{"formula": "ordered Sn0.25Si0.25Ge0.5", "sg": "I-42d", "case": "-3% isotropic strain within the (001) plane", "xc": "HSE06@PBE", "calculated energy band gap [eV]": 0.77}
{"formula": "B2 RuAl", "sg": "Pm-3m", "experiment": "bulk modulus = 208 GPa", "xc": "GGA-PBEsol", "bulk modulus K [GPa]": 222}
{"formula": "Co2PtNi", "sg": "C2/m", "xc": "MACE-MPA-0 (machine-learned potential)", "volume per atom [Å^3/atom]": 12.4}
{"formula": "Al3B4N6P", "sg": "Imm2", "xc": "GGA-PBE", "a [Å]": 2.764, "unit-cell parameter b [Å]": 2.872, "unit-cell edge length c [Å]": 30.33, "density ρ [g/cm^3]": 3.299, "mean distance to the closest neighbouring atom [Å]": 1.712, "d_min(B–first shell) [Å]": 1.625}
{"formula": "ordered LiTa0.5Nb0.5O3", "sg": "R-3", "case": "uniaxial strain ε = +0.8% along [1-100]", "xc": "MACE-MPA-0 (machine-learned potential)", "strain energy [meV/atom]": 0.483, "uniaxial stress (+ tensile, − compressive) [GPa]": 1.742}
{"formula": "Zn2AsI", "sg": "R3m", "xc": "WC", "remark": "without LO-TO splitting", "top zone-centre optical mode [1/cm]": 266}
{"formula": "Hf2Ti5N7", "sg": "Immm", "case": "-1.2% isotropic strain within the (001) plane", "xc": "PET-OMAD-S (machine-learned potential)", "volume per atom [Å^3/atom]": 9.8}
{"formula": "In3Ga2Sb2As3", "sg": "R3m", "xc": "r2SCAN+D3(BJ)", "remark": "doubtful: it includes the strain energy of another functional's geometry", "formation energy per atom [eV/atom]": -0.26}
{"formula": "ZnAl2O4 spinel", "experiment": "shear modulus = 95.1 GPa (gahnite, Voigt-Reuss-Hill average, Brillouin scattering), Young's modulus = 242 GPa (spinel, ceramic, fully dense), C11 = 295 GPa (spinel, single crystal, 298 K, Brillouin scattering), C12 = 163 GPa (spinel, single crystal, 298 K, Brillouin scattering), C44 = 139 GPa (spinel, single crystal, 298 K, Brillouin scattering)", "xc": "GGA-PBE", "Voigt–Reuss–Hill shear modulus [GPa]": 99.38, "Young's modulus (Voigt–Reuss–Hill average) [GPa]": 253.6, "stiffness matrix element C11 [GPa]": 273.4, "stiffness matrix element C12 [GPa]": 146.1, "stiffness matrix element C44 [GPa]": 134.0}
{"formula": "ordered Zr0.5Ti0.5O2", "sg": "Cmmm", "case": "+2.4% isotropic strain within the (001) plane", "experiment": "unstrained Zr0.5Ti0.5O2 (orthorhombic, Pbcn): density = 5.15 g/cm³ (theoretical density from unit cell)", "xc": "LDA", "a [Å]": 6.751, "unit-cell parameter b [Å]": 6.814, "unit-cell edge length c [Å]": 3.043, "density ρ [g/cm^3]": 4.819, "mean distance to the closest neighbouring atom [Å]": 1.994, "d_min(Ti–first shell) [Å]": 1.978}
{"formula": "Sr2HfRuO6", "sg": "I4/m", "xc": "SevenNet-l3i5 (machine-learned potential)", "volume per atom [Å^3/atom]": 13.2}
{"formula": "LiAgMnO2", "sg": "C2/c", "xc": "PBE+U", "formation energy per atom [eV/atom]": -1.41}
{"formula": "Zr2O3S", "sg": "Pmm2", "xc": "GGA-PBE", "volume per atom [Å^3/atom]": 16.9}
{"formula": "Zr2GaBiTe2", "sg": "P-4m2", "xc": "MACE-MPA-0 (machine-learned potential)", "Voigt–Reuss–Hill shear modulus [GPa]": 47.69, "Young's modulus (Voigt–Reuss–Hill average) [GPa]": 119.4, "stiffness matrix element C11 [GPa]": 119.4, "stiffness matrix element C12 [GPa]": 69.03, "stiffness matrix element C13 [GPa]": 50.20, "stiffness matrix element C33 [GPa]": 144.6}
{"formula": "CuGeO2", "sg": "P4/nmm", "case": "on the lattice of SnGeO2", "xc": "r2SCAN+rVV10", "electronic DOS in a window of about ±0.2 eV centered on the Fermi energy [states/eV per atom]": 0.243}
{"formula": "LiScFe2O4", "sg": "P4/mmm", "xc": "GGA-PBE", "density ρ [g/cm^3]": 4.616, "mean distance to the closest neighbouring atom [Å]": 2.004, "a [Å]": 3.759, "unit-cell edge length c [Å]": 5.793, "⟨d⟩ from the Li site to its 8 NNs [Å]": 2.415}
{"formula": "ScGaAlN3", "sg": "P3m1", "case": "strained +3.6% in shear between [1-100] and [11-20]", "xc": "GLLB-SC", "calculated smallest direct gap [eV]": 3.387}
{"formula": "ReSSe", "case": "2D sheet", "xc": "LDA", "electronic DOS in a window of about ±0.2 eV centered on the Fermi energy [states/eV per atom]": 0.306}
{"formula": "ordered Sn0.25Ge0.75O2", "sg": "Cmmm", "case": "uniaxial strain ε = +2.4% along [010]", "xc": "rigid-ion Morse (force field)", "strain energy [meV/atom]": 7.399, "uniaxial stress (+ tensile, − compressive) [GPa]": 9.614}
{"formula": "ordered Sn0.5Si0.5O2", "sg": "Pnc2", "xc": "r²SCAN", "volume per atom [Å^3/atom]": 9.8}
{"formula": "ordered Mg1.5Cd1.5Sb2", "sg": "P-42m", "case": "under 6 GPa pressure", "xc": "GGA-PBE", "volume per atom [Å^3/atom]": 27.6}
{"formula": "ordered Ta0.5Nb0.5P", "sg": "Fmm2", "xc": "rev-vdW-DF2", "electronic DOS in a window of about ±0.4 eV centered on the Fermi energy [states/eV per atom]": 0.234}
{"formula": "MoZr2N3", "sg": "P-3m1", "case": "constrained to the HfZr2N3 lattice", "xc": "r²SCAN", "electronic DOS in a window of about ±0.2 eV centered on the Fermi energy [states/eV per atom]": 0.497}
{"formula": "rutile TiO2", "sg": "P42/mnm", "experiment": "volume = 10.38 Å³/atom (diffraction)", "xc": "PET-OMat-S (machine-learned potential)", "volume per atom [Å^3/atom]": 10.7}
{"formula": "HfTa", "sg": "Cmmm", "case": "constrained to the HfZr lattice", "xc": "PBE+rVV10L", "electronic DOS in a window of about ±0.2 eV centered on the Fermi energy [states/eV per atom]": 1.783}
{"formula": "MoO3", "case": "2D sheet, strained +2% along both in-plane axes", "xc": "PET-OMat-S (machine-learned potential)", "strain energy [meV/atom]": 6.087, "mean in-plane 2D stress (positive = tensile) [N/m]": 2.499}
{"formula": "LaTiO3", "sg": "P3m1", "case": "constrained to the LaLuO3 lattice", "experiment": "unstrained LaTiO3 (orthorhombic perovskite, Pnma): band gap = 0.2 eV (Mott gap)", "xc": "GGA-PBEsol", "calculated energy band gap [eV]": 0.00}
{"formula": "MoSn2", "sg": "P6222", "xc": "LDA", "density ρ [g/cm^3]": 9.863, "mean distance to the closest neighbouring atom [Å]": 2.859, "a [Å]": 5.143, "unit-cell edge length c [Å]": 7.351, "⟨d⟩ from the Sn site to its 14 NNs [Å]": 3.107}
{"formula": "Al3SbAs2", "sg": "P3m1", "case": "+4.5% shear strain between [11-20] and [1-100]", "xc": "HSE06@PBE", "calculated energy band gap [eV]": 1.01}
{"formula": "MnFeNi2", "sg": "Imm2", "case": "-1% isotropic strain within the (100) plane", "xc": "GGA-PBEsol", "electronic DOS in a window of about ±0.4 eV centered on the Fermi energy [states/eV per atom]": 1.357, "maximum site-projected spin moment [μ_B]": 2.191, "strain energy [meV/atom]": 1.802, "half-trace of the in-plane stress tensor (compression negative) [GPa]": -2.771}
{"formula": "Pt4Au3", "sg": "R3m", "case": "+1% uniaxial strain along [0001]", "xc": "LDA", "remark": "doubtful", "strain energy [meV/atom]": 0.732}
{"formula": "Sc4N3F3", "sg": "C2", "case": "uniaxial strain ε = -1% along [100]", "xc": "PET-MAD-S 1.6 (machine-learned potential)", "volume per atom [Å^3/atom]": 12.8}